Relaxed structures from a DFT study of Al on Sr's site in SrBi2Ta2O9 (Cmc21)

They can include metastable forms and reference structures, such as a clean host or a free molecule. Learned potentials proposed many of the starting structures, and made any amorphous part.

A periodic cell (AlBi16O72Sr7Ta16, charge +1), relaxed in r2SCAN with forces of up to 0.16 eV/Å left:
112
Lattice="0 0 -11.1166 0 11.1055 -5.5583 12.5713 -2.7764 0" pbc="T T T"
O 10.374 8.354 -15.467
O 1.682 8.358 -15.398
O 6.286 8.415 -15.093
O 8.602 4.551 -14.099
O 3.947 7.324 -14.079
O 12.559 3.926 -14.009
Ta 10.451 4.222 -14.045
Sr 12.559 6.944 -13.993
Ta 2.097 6.999 -14.042
Bi 5.053 3.994 -13.594
Bi 7.536 6.77 -13.52
Bi 5.019 9.543 -13.526
O 10.389 2.628 -12.765
O 2.146 5.402 -12.768
O 10.395 8.276 -12.742
O 10.834 5.491 -12.608
O 1.711 8.27 -12.607
O 1.393 2.619 -12.492
O 6.292 2.704 -12.339
O 6.252 5.48 -12.327
O 6.319 8.275 -12.313
O 8.594 0.942 -11.289
Ta 10.356 1.464 -11.251
O 12.555 1.659 -11.315
O 3.942 3.717 -11.301
Ta 2.182 4.239 -11.253
O 8.598 6.57 -11.326
O 12.556 7.194 -11.309
O 3.948 9.35 -11.322
Al 12.554 -0.189 -11.239
Sr 12.557 4.213 -11.21
Ta 10.439 6.956 -11.23
Ta 2.106 9.734 -11.23
Bi 5.027 1.551 -10.772
Bi 7.502 4.366 -10.761
Bi 7.518 -1.23 -10.749
Bi 5.036 7.159 -10.729
O 11.144 -0.044 -9.994
O 1.393 2.731 -9.995
O 2.163 0.026 -9.906
O 10.396 2.794 -9.924
O 2.151 5.572 -9.929
O 10.838 5.6 -9.853
O 1.706 8.379 -9.854
O 10.399 8.42 -9.95
O 6.281 2.876 -9.56
O 6.25 0.088 -9.539
O 6.255 5.66 -9.543
O 6.298 8.452 -9.532
O 8.703 -0.866 -8.658
O 3.834 1.915 -8.661
O 12.565 3.924 -8.584
Ta 10.522 -1.38 -8.487
Ta 2.018 1.4 -8.49
O 8.609 4.555 -8.518
O 3.935 7.333 -8.542
O 12.554 -1.679 -8.393
Sr 12.555 1.457 -8.368
Ta 10.455 4.219 -8.416
Ta 2.082 6.994 -8.416
Sr 12.56 6.951 -8.429
Bi 7.531 1.225 -7.988
Bi 5.007 4.004 -7.995
Bi 7.547 6.764 -7.948
Bi 4.986 9.536 -7.928
O 2.147 -0.051 -7.183
O 10.472 2.718 -7.17
O 2.088 5.49 -7.172
O 10.405 8.185 -7.23
O 10.853 -0.014 -7.096
O 1.688 2.762 -7.095
O 10.898 5.487 -7.056
O 1.656 8.262 -7.054
O 6.268 -0.084 -6.767
O 6.239 2.667 -6.789
O 6.265 5.463 -6.764
O 6.279 8.228 -6.756
O 8.599 1.034 -5.77
O 3.94 3.784 -5.758
O 8.655 6.502 -5.785
O 3.896 9.296 -5.788
Sr 12.555 -1.374 -5.669
Ta 10.445 1.373 -5.673
O 12.561 1.623 -5.721
Ta 2.094 4.149 -5.672
Ta 10.505 6.99 -5.677
O 12.557 7.155 -5.723
Ta 2.047 9.768 -5.676
Sr 12.559 4.152 -5.64
Bi 7.515 -1.202 -5.199
Bi 5.01 1.584 -5.226
Bi 7.547 4.377 -5.22
Bi 5.016 7.12 -5.198
O 2.139 0.094 -4.392
O 10.468 2.849 -4.386
O 2.086 5.628 -4.388
O 10.845 0.064 -4.265
O 1.691 2.84 -4.262
O 10.87 5.581 -4.282
O 6.25 0.113 -4.001
O 6.277 2.862 -4.003
O 6.269 5.638 -3.994
O 12.553 -1.678 -3.087
Sr 12.554 1.457 -2.966
Ta 10.514 -1.391 -2.87
O 8.691 -0.913 -2.882
Ta 2.026 1.387 -2.869
O 3.846 1.866 -2.876
Bi 7.488 1.21 -2.474
O 2.131 -0.143 -1.673
O 11.14 -0.157 -1.374
O 6.254 -0.087 -1.217

A periodic cell (AlBi36O162Sr17Ta36, charge +1), relaxed in r2SCAN:
252
Lattice="12.5713 8.3291 0 12.5713 -8.3291 0 0 0 -16.6749" pbc="T T T"
Bi 7.516 -1.202 -16.299
Bi 17.627 -1.202 -16.299
Bi 5.033 1.555 -16.316
Bi 20.111 1.555 -16.314
Bi 7.56 4.346 -16.307
Bi 17.584 4.345 -16.307
O 11.174 -5.594 -15.56
O 13.969 -5.595 -15.559
O 10.416 -2.769 -15.472
O 14.728 -2.769 -15.472
O 2.163 0.014 -15.463
O 22.978 0.015 -15.463
O 10.46 2.829 -15.501
O 14.683 2.829 -15.501
O 10.858 0.024 -15.405
O 14.285 0.024 -15.405
O 10.876 5.576 -15.408
O 14.267 5.576 -15.408
O 6.284 -2.68 -15.107
O 18.859 -2.68 -15.107
O 6.257 0.094 -15.09
O 18.886 0.094 -15.089
O 6.297 2.868 -15.112
O 18.846 2.868 -15.113
O 3.84 1.924 -14.243
O 21.302 1.924 -14.244
O 12.572 -1.621 -14.111
O 8.622 -1.009 -14.091
O 16.521 -1.009 -14.09
O 12.572 3.923 -14.064
O 8.618 4.543 -14.097
O 16.525 4.543 -14.097
Ta 10.542 -6.939 -14.049
Ta 14.602 -6.939 -14.049
Ta 10.468 -1.336 -13.969
Ta 14.675 -1.336 -13.969
Sr 12.572 1.413 -13.989
Ta 10.469 4.189 -14.01
Ta 14.674 4.189 -14.01
Sr 12.572 6.929 -14.016
O 12.571 -7.241 -13.949
Sr 12.571 -4.088 -13.929
Bi 7.544 -4.328 -13.543
Bi 17.598 -4.328 -13.543
Bi 5.02 -1.568 -13.514
Bi 20.123 -1.568 -13.514
Bi 7.531 1.228 -13.519
Bi 17.611 1.228 -13.518
O 10.878 -5.555 -12.671
O 14.264 -5.555 -12.671
O 10.476 -2.823 -12.716
O 14.667 -2.824 -12.717
O 2.179 -0.025 -12.724
O 22.963 -0.025 -12.724
O 10.465 2.707 -12.726
O 14.678 2.707 -12.727
O 10.884 -0.038 -12.61
O 14.259 -0.038 -12.61
O 10.869 5.521 -12.627
O 14.274 5.521 -12.627
O 6.296 -2.858 -12.316
O 18.847 -2.858 -12.316
O 6.26 -0.082 -12.321
O 18.883 -0.081 -12.321
O 6.277 2.681 -12.341
O 18.866 2.682 -12.341
O 8.622 -4.545 -11.332
O 16.52 -4.545 -11.333
O 12.571 -3.918 -11.281
O 3.944 -1.776 -11.315
O 21.198 -1.776 -11.315
O 8.624 1.014 -11.33
O 16.519 1.014 -11.33
O 12.572 1.639 -11.281
O 12.571 7.213 -11.336
Sr 12.571 -6.925 -11.221
Ta 10.467 -4.178 -11.231
Ta 14.675 -4.178 -11.231
Ta 2.1 -1.382 -11.238
Sr 12.571 -1.391 -11.173
Ta 23.043 -1.382 -11.238
Ta 10.467 1.402 -11.211
Ta 14.676 1.403 -11.211
Sr 12.572 4.169 -11.217
Bi 7.532 -1.205 -10.747
Bi 17.611 -1.205 -10.747
Bi 5.022 1.574 -10.737
Bi 20.121 1.573 -10.737
Bi 7.541 4.349 -10.748
Bi 17.601 4.348 -10.748
O 10.451 -2.698 -9.949
O 14.692 -2.698 -9.949
O 2.107 0.08 -9.947
O 23.035 0.08 -9.947
O 10.45 2.872 -9.949
O 14.693 2.872 -9.949
O 10.867 -5.504 -9.847
O 14.276 -5.504 -9.847
O 10.864 0.061 -9.833
O 14.28 0.061 -9.832
O 10.886 5.624 -9.843
O 14.257 5.624 -9.843
O 6.297 -2.679 -9.544
O 18.846 -2.679 -9.544
O 6.263 0.097 -9.543
O 18.88 0.097 -9.543
O 6.296 2.877 -9.545
O 18.846 2.877 -9.545
O 12.571 -7.167 -8.512
O 12.572 -1.625 -8.517
O 8.613 -0.999 -8.535
O 16.531 -1 -8.535
O 3.948 1.78 -8.539
O 21.195 1.781 -8.539
O 12.572 3.929 -8.523
O 8.63 4.571 -8.547
O 16.513 4.571 -8.547
Ta 10.471 -6.926 -8.447
Ta 14.672 -6.926 -8.447
Sr 12.571 -4.148 -8.43
Ta 10.461 -1.374 -8.446
Ta 14.682 -1.374 -8.446
Sr 12.572 1.4 -8.427
Ta 10.479 4.206 -8.448
Ta 14.664 4.207 -8.448
Sr 12.572 6.97 -8.423
Bi 7.54 -4.33 -7.963
Bi 17.603 -4.33 -7.963
Bi 5.015 -1.562 -7.975
Bi 20.128 -1.562 -7.976
Bi 7.529 1.209 -7.965
Bi 17.614 1.209 -7.964
O 10.455 -2.846 -7.164
O 14.688 -2.846 -7.164
O 2.11 -0.073 -7.17
O 23.033 -0.073 -7.17
O 10.458 2.711 -7.18
O 14.685 2.711 -7.18
O 10.866 -5.6 -7.05
O 10.872 -0.048 -7.057
O 14.272 -0.048 -7.057
O 10.886 5.514 -7.052
O 14.258 5.514 -7.052
O 14.277 -5.6 -7.05
O 6.287 -2.863 -6.771
O 18.856 -2.864 -6.772
O 6.241 -0.076 -6.758
O 18.902 -0.077 -6.758
O 6.282 2.676 -6.763
O 18.861 2.676 -6.762
O 8.618 -4.539 -5.753
O 16.525 -4.539 -5.753
O 3.944 -1.789 -5.774
O 21.199 -1.789 -5.774
O 8.622 1.002 -5.771
O 16.521 1.002 -5.771
Sr 12.571 -6.937 -5.655
Ta 10.469 -4.184 -5.664
Ta 14.674 -4.184 -5.664
O 12.572 -3.922 -5.737
Ta 2.1 -1.389 -5.655
Sr 12.572 -1.394 -5.675
Ta 23.043 -1.389 -5.655
Ta 10.465 1.394 -5.688
Ta 14.678 1.395 -5.688
O 12.572 1.623 -5.735
O 12.572 7.201 -5.707
Sr 12.572 4.156 -5.638
Bi 7.506 -1.206 -5.186
Bi 17.637 -1.206 -5.186
Bi 5.023 1.57 -5.203
Bi 20.121 1.57 -5.201
Bi 7.567 4.357 -5.191
Bi 17.576 4.357 -5.191
O 10.479 -2.696 -4.391
O 14.663 -2.696 -4.391
O 2.171 0.104 -4.397
O 22.971 0.103 -4.397
O 10.453 2.852 -4.406
O 14.691 2.852 -4.406
O 10.869 0.052 -4.272
O 14.275 0.052 -4.272
O 10.867 5.61 -4.272
O 14.276 5.61 -4.272
O 10.876 -5.473 -4.242
O 14.267 -5.473 -4.241
O 6.282 -2.693 -3.987
O 18.861 -2.693 -3.987
O 6.253 0.109 -3.988
O 18.89 0.109 -3.987
O 6.298 2.868 -3.997
O 18.845 2.869 -3.997
O 12.571 -7.248 -3.093
Sr 12.571 -4.096 -2.951
O 8.614 -1.02 -2.99
O 16.529 -1.021 -2.99
O 12.572 3.902 -2.985
O 8.623 4.541 -2.989
O 16.52 4.541 -2.989
Ta 10.529 -6.957 -2.865
Ta 14.614 -6.956 -2.865
O 12.571 -1.623 -2.92
Ta 10.462 -1.344 -2.927
Ta 14.681 -1.344 -2.927
Sr 12.572 1.395 -2.863
O 3.861 1.867 -2.887
O 21.282 1.868 -2.89
Ta 10.475 4.175 -2.882
Ta 14.668 4.175 -2.882
Sr 12.572 6.925 -2.844
Bi 7.497 -4.33 -2.472
Bi 17.646 -4.33 -2.472
Bi 4.982 -1.575 -2.363
Bi 20.162 -1.574 -2.362
Bi 7.531 1.214 -2.408
Bi 17.612 1.214 -2.407
O 2.147 -0.147 -1.669
O 22.994 -0.146 -1.669
O 10.409 -2.929 -1.648
O 14.734 -2.929 -1.649
O 10.46 2.665 -1.631
O 14.683 2.664 -1.631
O 10.846 -0.094 -1.481
O 14.297 -0.095 -1.481
O 10.888 5.46 -1.495
O 14.255 5.46 -1.495
O 11.164 -5.716 -1.368
O 13.978 -5.716 -1.368
O 6.29 -2.866 -1.199
O 18.853 -2.867 -1.199
O 6.265 -0.097 -1.206
O 18.878 -0.097 -1.205
O 6.304 2.69 -1.231
O 18.839 2.69 -1.231
O 8.614 -4.609 -0.178
O 16.528 -4.61 -0.179
O 12.572 -3.892 -0.208
O 3.919 -1.802 -0.239
O 21.225 -1.804 -0.24
O 8.609 1.007 -0.204
O 16.534 1.007 -0.204
O 12.572 1.593 -0.184
O 12.571 7.14 -0.183
Al 12.571 -5.744 -0.126
Ta 10.375 -4.094 -0.132
Ta 14.767 -4.094 -0.133
Sr 12.571 -1.358 -0.086
Ta 10.455 1.375 -0.111
Ta 14.688 1.375 -0.11
Sr 12.571 4.139 -0.082
Ta 10.516 6.955 -0.113
Ta 14.628 6.955 -0.113

A periodic cell (AlBi16O72Sr7Ta16, charge +1), relaxed in r2SCAN with forces of up to 0.21 eV/Å left:
112
Lattice="0 0 -11.1166 0 11.1055 -5.5583 12.5713 -2.7764 0" pbc="T T T"
O 1.601 8.444 -15.456
O 10.332 8.434 -15.507
O 6.309 8.432 -15.119
O 8.668 4.622 -14.151
O 12.569 3.936 -14.102
O 3.913 7.389 -14.131
Ta 10.504 4.179 -14.044
Ta 2.076 6.958 -14.047
Sr 0.008 9.799 -13.994
Bi 7.559 6.797 -13.554
Bi 5.014 9.543 -13.583
Bi 5.044 4.03 -13.543
O 10.474 2.643 -12.824
O 2.088 5.425 -12.807
O 10.457 8.242 -12.764
O 10.885 5.505 -12.629
O 1.683 8.288 -12.634
O 1.439 2.417 -12.433
O 6.321 2.735 -12.325
O 6.278 5.499 -12.333
O 6.297 8.279 -12.343
O 8.72 0.934 -11.467
O 3.849 3.71 -11.461
O 12.565 1.692 -11.353
O 3.957 9.341 -11.36
O 8.614 6.581 -11.339
Ta 10.46 6.936 -11.28
Ta 2.115 9.709 -11.284
O 0.002 9.973 -11.262
Ta 10.542 1.37 -11.203
Ta 2.028 4.142 -11.208
Sr 0.001 6.97 -11.208
Bi 7.554 -1.202 -10.774
Bi 5.032 1.582 -10.77
Bi 7.538 4.373 -10.77
Bi 5.033 7.139 -10.766
O 10.428 2.871 -9.996
O 2.135 5.631 -9.982
O 10.423 8.472 -10.01
O 2.196 0.073 -9.923
O 10.835 5.62 -9.852
O 1.738 8.389 -9.854
O 1.701 2.911 -9.758
O 10.852 0.148 -9.749
O 6.299 0.124 -9.578
O 6.29 2.906 -9.576
O 6.267 5.663 -9.561
O 6.299 8.442 -9.573
O 0.002 6.712 -8.568
Ta 10.496 -1.354 -8.49
O 8.629 -0.946 -8.514
Ta 2.078 1.426 -8.497
O 3.937 1.818 -8.54
O 8.638 4.569 -8.49
O 3.941 7.329 -8.517
Sr 0.003 9.666 -8.513
O 12.561 -1.582 -8.424
Sr 0.001 4.168 -8.37
Ta 10.482 4.207 -8.438
Ta 2.098 6.98 -8.447
Bi 7.576 1.207 -8.011
Bi 5.033 4 -7.995
Bi 7.549 6.772 -7.984
Bi 5.07 9.577 -8.005
O 10.24 8.166 -7.314
O 2.105 -0.063 -7.176
O 10.498 2.694 -7.192
O 2.075 5.484 -7.174
O 10.958 5.534 -7.051
O 1.633 8.318 -7.052
O 10.844 -0.066 -6.99
O 1.726 2.719 -7
O 6.258 -0.05 -6.798
O 6.316 2.706 -6.801
O 6.275 5.485 -6.77
O 6.317 8.266 -6.779
O 12.542 7.894 -5.957
O 8.605 1.038 -5.759
O 3.966 3.82 -5.751
O 8.625 6.576 -5.761
Sr 0.003 1.395 -5.652
Ta 10.454 1.37 -5.672
Ta 2.12 4.147 -5.677
O -0.001 4.362 -5.678
Sr 0.004 6.883 -5.664
Ta 10.434 7.008 -5.698
O 3.968 9.358 -5.725
Ta 2.169 9.767 -5.694
Bi 7.482 -1.195 -5.283
Bi 5.09 1.596 -5.279
Bi 7.558 4.35 -5.206
Bi 5.066 7.106 -5.225
O 10.454 2.917 -4.454
O 2.165 0.115 -4.418
O 2.113 5.672 -4.431
O 10.981 5.691 -4.342
O 10.834 0.099 -4.175
O 1.736 2.86 -4.182
O 6.249 0.098 -4.023
O 6.313 2.894 -4.019
O 6.294 5.672 -4.004
Ta 10.338 -1.411 -2.945
O 8.557 -0.946 -2.917
O 0.001 1.009 -2.884
Ta 2.235 1.369 -2.943
O 4.016 1.833 -2.904
Sr 0.003 4.194 -2.883
Bi 7.541 1.253 -2.427
O 2.314 -0.14 -1.709
O 11.124 -0.372 -1.314
O 6.271 -0.054 -1.225
Al 0 1.267 -1.079

A periodic cell (AlBi16O72Sr7Ta16, charge +1), relaxed in r2SCAN with forces of up to 0.20 eV/Å left:
112
Lattice="0 0 -11.1166 0 11.1055 -5.5583 12.5713 -2.7764 0" pbc="T T T"
O 1.612 8.351 -15.465
O 10.206 8.265 -15.314
O 6.312 8.409 -15.102
O 8.645 4.56 -14.152
O 3.927 7.332 -14.162
Ta 10.483 4.195 -14.018
O 0 6.699 -14.008
Ta 2.092 6.974 -14.019
Sr 0.003 9.666 -13.962
Bi 5.021 3.97 -13.53
Bi 7.524 6.751 -13.534
Bi 5.053 9.555 -13.544
O 10.844 5.564 -12.663
O 1.731 8.343 -12.663
O 10.436 2.789 -12.6
O 2.139 5.568 -12.598
O 10.427 8.371 -12.604
O 6.305 2.68 -12.327
O 6.267 5.443 -12.318
O 6.289 8.222 -12.335
O 8.693 0.925 -11.251
Ta 10.528 1.362 -11.257
Ta 2.043 4.141 -11.258
O 0.001 4.463 -11.271
O 8.612 6.558 -11.309
O 3.963 9.33 -11.293
O 0.001 9.944 -11.288
O 3.876 3.693 -11.244
Ta 10.456 6.921 -11.191
Sr 0.001 6.956 -11.249
Ta 2.119 9.696 -11.19
Bi 7.53 -1.202 -10.777
Bi 5.038 1.588 -10.779
Bi 5.029 7.142 -10.766
Bi 7.547 4.36 -10.746
Al -0.001 1.29 -10.332
O 11.152 -0.322 -10.084
O 1.416 2.452 -10.085
O 10.872 5.517 -9.888
O 1.697 8.293 -9.888
O 10.467 8.308 -9.851
O 2.353 -0.064 -9.758
O 10.489 2.654 -9.763
O 2.083 5.431 -9.761
O 6.254 0.091 -9.553
O 6.3 2.892 -9.553
O 6.302 8.437 -9.55
O 6.286 5.671 -9.544
O 0 0.988 -8.555
O 8.595 -0.897 -8.539
O 3.974 1.882 -8.543
Sr 0 4.212 -8.476
O 8.658 4.577 -8.51
O 0.001 6.712 -8.491
O 3.916 7.36 -8.511
Sr 0 9.781 -8.473
Ta 10.369 -1.398 -8.411
Ta 2.2 1.378 -8.411
Ta 10.498 4.196 -8.406
Ta 2.075 6.973 -8.408
Bi 7.502 1.261 -7.982
Bi 5.037 4.045 -7.979
Bi 7.546 6.803 -7.997
Bi 5.037 9.552 -8.003
O 10.887 0.046 -7.199
O 1.682 2.824 -7.203
O 10.973 5.617 -7.06
O 10.356 8.305 -7.115
O 1.598 8.396 -7.061
O 2.149 0.042 -7.044
O 10.482 2.823 -7.034
O 2.089 5.603 -7.03
O 6.264 -0.074 -6.776
O 6.286 2.729 -6.758
O 6.285 5.501 -6.767
O 6.306 8.264 -6.781
O 8.624 1.008 -5.782
O 3.941 3.786 -5.785
O 8.616 6.551 -5.752
O 3.959 9.334 -5.758
Sr 0.001 1.363 -5.694
Ta 10.475 1.361 -5.668
Ta 2.092 4.139 -5.666
O -0.001 4.376 -5.735
Sr 0 6.879 -5.675
Ta 10.407 6.992 -5.644
Ta 2.168 9.766 -5.648
O 12.563 7.95 -5.478
Bi 7.569 -1.173 -5.187
Bi 4.996 1.576 -5.173
Bi 7.524 4.317 -5.21
Bi 5.051 7.102 -5.201
O 10.866 -0.045 -4.391
O 1.708 2.729 -4.391
O 2.102 -0.024 -4.292
O 10.491 2.751 -4.282
O 2.075 5.523 -4.278
O 10.96 5.577 -4.346
O 6.285 0.115 -3.98
O 6.29 2.872 -3.978
O 6.255 5.623 -3.991
O 8.644 -0.966 -3.026
O 0 1.158 -3.019
O 3.93 1.791 -3.023
Ta 10.507 -1.363 -2.852
Ta 2.064 1.412 -2.851
Sr 0 4.167 -2.949
Bi 7.581 1.195 -2.421
O 2.205 -0.022 -1.552
O 10.877 0.074 -1.631
O 1.701 2.854 -1.633
O 6.291 -0.081 -1.222

A periodic cell (AlBi16O72Sr7Ta16, charge +1), relaxed in r2SCAN with forces of up to 0.24 eV/Å left:
112
Lattice="0 0 -11.1166 0 11.1055 -5.5583 12.5713 -2.7764 0" pbc="T T T"
O 10.207 8.389 -15.506
O 1.659 8.454 -15.386
O 6.289 8.408 -15.119
O 8.619 4.563 -14.166
O 12.567 3.924 -14.118
O 3.906 7.317 -14.116
Ta 10.465 4.206 -14.038
Ta 2.062 6.925 -13.99
Sr 12.545 6.96 -13.977
Bi 4.923 3.952 -13.536
Bi 7.5 6.764 -13.544
Bi 4.991 9.538 -13.532
O 2.059 5.308 -12.857
O 10.652 8.309 -12.77
O 10.467 2.752 -12.747
O 10.856 5.533 -12.66
O 1.691 8.205 -12.576
O 6.271 2.7 -12.346
O 6.219 5.466 -12.319
O 6.256 8.23 -12.348
O 1.355 2.184 -12.156
O 3.814 3.683 -11.49
O 8.564 1.096 -11.358
O 8.608 6.621 -11.4
O 3.918 9.395 -11.377
O 12.559 1.654 -11.295
Ta 10.411 1.386 -11.234
Ta 1.988 4.13 -11.196
Sr 12.497 4.19 -11.189
Ta 10.445 6.973 -11.246
Ta 2.065 9.706 -11.2
O 0.001 9.922 -11.239
Bi 7.48 -1.241 -10.781
Al 0.683 1.047 -10.804
Bi 5.036 1.538 -10.832
Bi 7.482 4.321 -10.787
Bi 5.027 7.104 -10.784
O 2.221 0.252 -10.152
O 10.444 2.903 -9.967
O 2.146 5.635 -10.016
O 10.384 8.446 -10.006
O 10.721 0.141 -9.803
O 10.812 5.642 -9.847
O 1.745 8.399 -9.806
O 1.796 2.899 -9.699
O 6.247 0.082 -9.57
O 6.242 2.888 -9.586
O 6.247 5.648 -9.571
O 6.282 8.41 -9.571
O 0.024 1.161 -9.073
O 0.011 6.715 -8.567
Ta 10.409 -1.351 -8.531
O 8.577 -1.019 -8.468
O 8.611 4.564 -8.482
O 3.92 7.314 -8.477
Ta 2.179 1.43 -8.371
Sr 12.525 1.395 -8.432
O 3.998 1.702 -8.391
Ta 10.453 4.206 -8.449
Ta 2.081 6.913 -8.433
Sr 12.542 6.949 -8.428
Bi 7.507 1.199 -7.999
Bi 5.003 4.009 -7.964
Bi 7.533 6.744 -7.989
Bi 5.042 9.526 -8.025
O 1.976 -0.147 -7.284
O 10.319 8.191 -7.262
O 10.496 2.716 -7.183
O 2.071 5.389 -7.232
O 10.925 -0.072 -7.095
O 10.959 5.539 -7.052
O 1.618 2.615 -6.983
O 1.637 8.221 -6.987
O 6.225 -0.066 -6.77
O 6.266 2.676 -6.782
O 6.242 5.458 -6.783
O 6.31 8.255 -6.769
O 8.61 0.994 -5.821
O 3.89 3.735 -5.808
O 8.607 6.514 -5.8
Ta 10.453 1.354 -5.695
O -0.001 4.368 -5.721
Ta 10.405 6.985 -5.691
O 3.99 9.349 -5.712
Ta 2.176 9.644 -5.712
O 0.041 10.482 -5.723
Sr 12.496 -1.417 -5.576
Ta 2.053 4.14 -5.608
Sr 12.527 4.095 -5.642
Bi 5.033 1.536 -5.271
Bi 7.544 -1.213 -5.179
Bi 7.508 4.305 -5.186
Bi 5.034 7.084 -5.202
O 2.123 5.694 -4.478
O 2.11 0.145 -4.441
O 10.454 2.846 -4.417
O 10.819 0.058 -4.291
O 10.936 5.65 -4.338
O 1.692 2.904 -4.117
O 6.231 0.074 -3.998
O 6.249 2.829 -4.005
O 6.252 5.638 -4.02
O 12.506 -1.656 -3.05
O 8.58 -0.989 -3.026
Ta 10.441 -1.368 -2.852
Ta 2.005 1.331 -2.811
Sr 12.45 1.395 -2.841
O 3.806 1.86 -2.773
Bi 7.521 1.223 -2.442
O 2.2 -0.308 -1.797
O 10.78 -0.024 -1.509
O 6.237 -0.067 -1.226

A periodic cell (AlBi16O72Sr7Ta16, charge +1), relaxed in HSE06:
112
Lattice="0 0 -11.1166 0 11.1055 -5.5583 12.5713 -2.7764 0" pbc="T T T"
O 10.401 8.334 -15.457
O 1.663 8.347 -15.418
O 6.246 8.464 -15.101
Ta 10.472 4.226 -14.053
O 8.637 4.558 -14.123
Ta 2.076 7.002 -14.052
O 3.914 7.33 -14.103
O 12.559 3.922 -14.022
Sr 12.56 6.944 -14.001
Bi 5.056 3.974 -13.533
Bi 7.532 6.758 -13.456
Bi 5.025 9.526 -13.462
O 10.411 2.654 -12.752
O 2.126 5.428 -12.756
O 10.418 8.299 -12.731
O 10.852 5.505 -12.632
O 1.694 8.282 -12.632
O 1.383 2.631 -12.512
O 6.25 2.652 -12.35
O 6.302 5.427 -12.334
O 6.279 8.222 -12.316
Al 12.554 -0.187 -11.257
O 8.634 0.935 -11.313
Ta 10.378 1.478 -11.258
O 12.555 1.662 -11.328
O 3.903 3.711 -11.326
Ta 2.161 4.253 -11.261
O 8.632 6.571 -11.348
O 12.557 7.195 -11.32
O 3.916 9.349 -11.343
Sr 12.558 4.214 -11.226
Ta 10.461 6.957 -11.233
Ta 2.087 9.735 -11.233
Bi 7.521 -1.206 -10.688
Bi 5.024 1.572 -10.711
Bi 7.504 4.38 -10.698
Bi 5.035 7.169 -10.665
O 11.156 -0.051 -10.021
O 1.381 2.726 -10.022
O 2.134 0.004 -9.897
O 10.413 2.779 -9.917
O 2.132 5.553 -9.922
O 10.855 5.59 -9.875
O 1.69 8.37 -9.876
O 10.421 8.399 -9.94
O 6.24 2.924 -9.567
O 6.296 5.705 -9.55
O 6.292 0.137 -9.543
O 6.254 8.502 -9.545
O 8.736 -0.864 -8.679
O 3.8 1.918 -8.687
O 12.564 3.922 -8.601
O 3.902 7.332 -8.56
Ta 10.541 -1.383 -8.489
Ta 2.002 1.396 -8.492
O 8.643 4.561 -8.539
O 12.554 -1.684 -8.41
Sr 12.555 1.461 -8.388
Ta 10.475 4.22 -8.419
Sr 12.559 6.949 -8.443
Ta 2.062 6.992 -8.419
Bi 7.532 1.203 -7.925
Bi 5.003 3.984 -7.937
Bi 7.546 6.75 -7.885
Bi 4.981 9.521 -7.862
O 2.125 -0.029 -7.173
O 10.496 2.736 -7.163
O 2.063 5.508 -7.164
O 10.427 8.205 -7.217
O 10.873 -0.005 -7.12
O 1.666 2.77 -7.12
O 10.911 5.498 -7.08
O 1.642 8.272 -7.078
O 6.322 -0.147 -6.771
O 6.181 2.601 -6.799
O 6.309 5.407 -6.775
O 6.237 8.181 -6.761
O 8.636 1.028 -5.792
O 3.903 3.775 -5.783
O 8.68 6.498 -5.801
O 3.866 9.296 -5.803
Sr 12.556 -1.38 -5.682
Ta 10.469 1.373 -5.677
O 12.56 1.625 -5.738
Ta 2.068 4.149 -5.675
Sr 12.558 4.149 -5.655
Ta 10.52 6.992 -5.68
O 12.556 7.141 -5.732
Ta 2.028 9.769 -5.678
Bi 5.005 1.61 -5.161
Bi 7.552 4.399 -5.158
Bi 7.515 -1.188 -5.135
Bi 5.016 7.137 -5.134
O 2.118 0.074 -4.382
O 10.489 2.832 -4.379
O 2.064 5.61 -4.381
O 10.868 0.054 -4.287
O 1.669 2.83 -4.285
O 10.888 5.571 -4.302
O 6.301 0.171 -4.011
O 6.235 2.914 -4.006
O 6.306 5.686 -4.001
O 12.553 -1.685 -3.103
Sr 12.554 1.459 -2.974
Ta 10.531 -1.395 -2.875
O 8.724 -0.912 -2.912
Ta 2.01 1.383 -2.874
O 3.812 1.872 -2.907
Bi 7.491 1.189 -2.413
O 2.108 -0.124 -1.66
O 11.151 -0.144 -1.395
O 6.288 -0.134 -1.227
